Computed values

| formula | space group | case | functional | remark | result | measured |
|---|---|---|---|---|---|---|
| rock-salt HgS | #225 | - | PBE | - | volume 22 Å³ per atom | HgS (F-43m): volume = 25.05 Å³/atom (diffraction) |
| cubic ZrN | - | 8 GPa | PBE | - | volume 12 Å³ per atom | ZrN (Fm-3m) at ambient pressure: volume = 11.99 Å³/atom (diffraction) |
| SnGe | #119 | uniaxially strained by +2% along [110] | r2SCAN | - | calculated band gap 0.0 eV | - |
| Pd₃AuCu₄ | #25 | uniaxially strained by -2% along [001] | PBEsol | - | volume 13 Å³ per atom | - |
| VTaO₂Se₂ | #65 | - | MACE-MPA-0 (machine-learned potential) | - | shear modulus (Hill average) 44.99 GPa; Young's modulus (Hill average) 112.8 GPa; highest zone-centre vibration of the computed cell 576.9 cm⁻¹ | - |
| Sc4AlN5 | R-3m | +5.4% shear strain between [11-20] and [0001] | MACE-MPA-0 (machine-learned potential) | - | energy relative to the unstrained cell 14.00 meV/atom; shear stress 7.605 GPa | - |
| Ag3Cu3Sn2 | Pm | - | PBE+D3(BJ) | - | density of states within about 0.2 eV of the Fermi level 0.251 states/eV per atom | - |
| SbGa₂P₂As | #44 | - | PBEsol | - | volume 24 Å³ per atom | - |
| Co₃NiCu₄ | #5 | (100) biaxial strain, ε = +0.5% | EAM (force field) | - | energy relative to the unstrained cell 0.516 meV/atom; mean in-plane stress, positive in tension 1.427 GPa | - |
| GePS₃ | #7 | - | PBE | - | hole mass (harmonic mean over directions) 1.430 m_e | - |
| EuSe | #225 | keeping the EuS lattice | PBEsol | doubtful | density of states within about 0.2 eV of the Fermi level 0.767 states/eV per atom; spin polarisation near the Fermi level 79.79 % | - |
| ZrPt₃Se₅Te₃ | #156 | (0001) biaxial strain, ε = +1% | PBE+D3(BJ) | - | density of states within about 0.4 eV of the Fermi level 0.338 states/eV per atom; energy relative to the unstrained cell 2.135 meV/atom; mean in-plane stress, positive in tension 1.487 GPa | - |
| WMoS₄ | - | ultrathin sheet, keeping the WMoSe₄ lattice | PBEsol | without LO-TO splitting | highest zone-center phonon frequency 438 cm⁻¹ | - |
| Sb3Se2S | P-3m1 | - | PBE | doubtful | density of states within about 0.2 eV of the Fermi level 0.451 states/eV per atom | - |
| K₂SeO | #186 | - | PBE | - | mean electron effective mass 0.68 electron masses | - |
| Si2GeN4 | P21/m | +1.2% shear strain between [100] and [010] | r2SCAN | - | hole mass (harmonic mean over directions) 1.121 m_e; energy relative to the unstrained cell 0.451 meV/atom; shear stress 1.047 GPa | - |